Simulation summary

[DFT-PBE] EuW2B6 [Immm]: largest atomic moment = 6.48 μB, magnetisation = 0.78 T, size of the spin polarisation at Fermi level = 24 %, lead of parallel spins over the best other order = 11 meV per magnetic atom
[DFT-r2SCAN] Mn₂BaSbO₆ [No. 1]: largest atomic moment = 4.19 μB, magnetisation = 0.09 T, lead of parallel spins over the best other order = -12 meV per magnetic atom
[DFT-PBE] rhombohedral perovskite CuLaO₃: largest atomic moment = 0.24 μB, magnetisation = 0.00 T, size of the spin polarisation at Fermi level = 0.0 %, lead of parallel spins over the best other order = -1 meV per magnetic atom
[DFT-r2SCAN] CoTc₂B₂ [No. 71] (remark: the magnetic order is undecided): largest atomic moment = 0.11 μB, magnetisation = 0.03 T, size of the spin polarisation at Fermi level = 4 %, lead of parallel spins over the best other order = 0.0 meV per magnetic atom
[DFT-r2SCAN] Fe₂TlS₂ [No. 63] (remark: the magnetic order is undecided): largest atomic moment = 2.94 μB, magnetisation = 0.00 T
[r2SCAN+U] Rb2CrBr2Cl2 [Cmce] (remark: the magnetic order is undecided): largest atomic moment = 3.48 μB, magnetisation = 0.21 T, lead of parallel spins over the best other order = 0.0 meV per magnetic atom
[DFT-r2SCAN] FeHfH₃ [No. 63]: largest atomic moment = 0.96 μB, magnetisation = 0.00 T, lead of parallel spins over the best other order = -77 meV per magnetic atom
[r2SCAN+U] cubic SrVO3 [Pm-3m]: largest atomic moment = 0.87 μB, magnetisation = 0.21 T, size of the spin polarisation at Fermi level = 100 %, lead of parallel spins over the best other order = 9 meV per magnetic atom
[DFT-r2SCAN] PbEuLi₂ [No. 225]: largest atomic moment = 6.93 μB, magnetisation = 0.00 T, size of the spin polarisation at Fermi level = 0.0 %, lead of parallel spins over the best other order = -4 meV per magnetic atom
[DFT-r2SCAN] Cu₄LaBaO₈ [No. 82]: largest atomic moment = 0.17 μB, magnetisation = 0.07 T, size of the spin polarisation at Fermi level = 100 %, lead of parallel spins over the best other order = 6 meV per magnetic atom
[DFT-r2SCAN] OsMn₂Na₃O₆ [No. 70] (remark: the magnetic order is undecided): largest atomic moment = 4.08 μB, magnetisation = 0.62 T, lead of parallel spins over the best other order = -96 meV per magnetic atom
[DFT-PBE] YFeNi [P4/nmm]: largest atomic moment = 2.41 μB, magnetisation = 0.52 T, size of the spin polarisation at Fermi level = 61 %, lead of parallel spins over the best other order = 7 meV per magnetic atom
[r2SCAN+rVV10] CrMn₂SbO₆ [No. 146]: largest atomic moment = 4.09 μB, magnetisation = 0.00 T, lead of parallel spins over the best other order = -51 meV per magnetic atom [expt.: CrMn2SbO6 (P21/c): ordered moment = 4.8 μB (for Mn, 2 K, neutron powder diffraction)]
[DFT-PBE] Heusler SnMnRh₂: largest atomic moment = 3.81 μB, magnetisation = 0.90 T, size of the spin polarisation at Fermi level = 25 %, lead of parallel spins over the best other order = 57 meV per magnetic atom [expt.: saturation moment per atom = 0.775 μB (Heusler, 5 K)]
[r2SCAN+rVV10] Mn₃CoTlO₈ [No. 8]: largest atomic moment = 2.47 μB, magnetisation = 0.00 T, lead of parallel spins over the best other order = -23 meV per magnetic atom
[DFT-r2SCAN] Ti2SiO5 [I41/amd]: largest atomic moment = 0.49 μB, magnetisation = 0.00 T, lead of parallel spins over the best other order = -55 meV per magnetic atom
[r2SCAN+U] RbVCl3 [Pm-3m]: largest atomic moment = 2.52 μB, magnetisation = 0.00 T, lead of parallel spins over the best other order = -44 meV per magnetic atom [expt.: RbVCl3 (P63/mmc): ordered moment = 2.3 μB (for V, extrapolated to 0 K)]
[r2SCAN+U] UCrBa₂O₆ [No. 225]: largest atomic moment = 2.44 μB, magnetisation = 0.00 T, lead of parallel spins over the best other order = -8 meV per magnetic atom
[r2SCAN+U] Na5Fe3O8 [P43212] (remark: the magnetic order is undecided): largest atomic moment = 3.84 μB, lead of parallel spins over the best other order = -6.7 meV per magnetic atom
[r2SCAN+U] beta-MoFeO₄: largest atomic moment = 3.46 μB, magnetisation = 0.00 T, lead of parallel spins over the best other order = -1 meV per magnetic atom
[r2SCAN+rVV10] CoICl [Cc]: largest atomic moment = 2.38 μB, magnetisation = 0.00 T, lead of parallel spins over the best other order = -42 meV per magnetic atom
[DFT-r2SCAN] CuMnCa₂Si₂ [No. 49]: largest atomic moment = 3.54 μB, magnetisation = 0.00 T, size of the spin polarisation at Fermi level = 0.0 %, lead of parallel spins over the best other order = -11 meV per magnetic atom
[DFT-r2SCAN] Ga₆MnSc₂ [No. 225]: largest atomic moment = 2.69 μB, magnetisation = 0.18 T, size of the spin polarisation at Fermi level = 3 %, lead of parallel spins over the best other order = 95 meV per magnetic atom
[DFT-PBE] RhFeGe [No. 62]: largest atomic moment = 2.54 μB, magnetisation = 0.00 T, size of the spin polarisation at Fermi level = 0.0 %, lead of parallel spins over the best other order = -2 meV per magnetic atom
[DFT-PBEsol] SnCdCo₄Ti₂ [No. 166]: largest atomic moment = 0.76 μB, magnetisation = 0.23 T, size of the spin polarisation at Fermi level = 76 %, lead of parallel spins over the best other order = 12 meV per magnetic atom
[DFT-r2SCAN] Cu₆Eu₂P₅ [No. 139]: largest atomic moment = 6.72 μB, magnetisation = 0.80 T, size of the spin polarisation at Fermi level = 38 %, lead of parallel spins over the best other order = 1 meV per magnetic atom
[DFT-PBE] Co₃CuO₆ [No. 146]: largest atomic moment = 0.63 μB, magnetisation = 0.26 T, size of the spin polarisation at Fermi level = 86 %, lead of parallel spins over the best other order = 18 meV per magnetic atom
[DFT-r2SCAN] Mn2TlAsTe [P4/mmm]: largest atomic moment = 4.03 μB, magnetisation = 0.00 T, lead of parallel spins over the best other order = -349 meV per magnetic atom
[DFT-r2SCAN] AlFeSc₂Si [No. 44]: largest atomic moment = 2.31 μB, magnetisation = 0.18 T, size of the spin polarisation at Fermi level = 40 %, lead of parallel spins over the best other order = 67.1 meV per magnetic atom
[DFT-r2SCAN] Ni₂Mg₃La₁₂ [No. 139]: largest atomic moment = 0.22 μB, magnetisation = 0.05 T, size of the spin polarisation at Fermi level = 6 %, lead of parallel spins over the best other order = 22 meV per magnetic atom
[DFT-PBE] Fe₂USi₂ [No. 139]: largest atomic moment = 1.33 μB, magnetisation = 0.00 T, size of the spin polarisation at Fermi level = 0.0 %, lead of parallel spins over the best other order = -13 meV per magnetic atom
[DFT-r2SCAN] NaLaTc2O6 [Pmn21]: largest atomic moment = 1.48 μB, magnetisation = 0.00 T, lead of parallel spins over the best other order = -300 meV per magnetic atom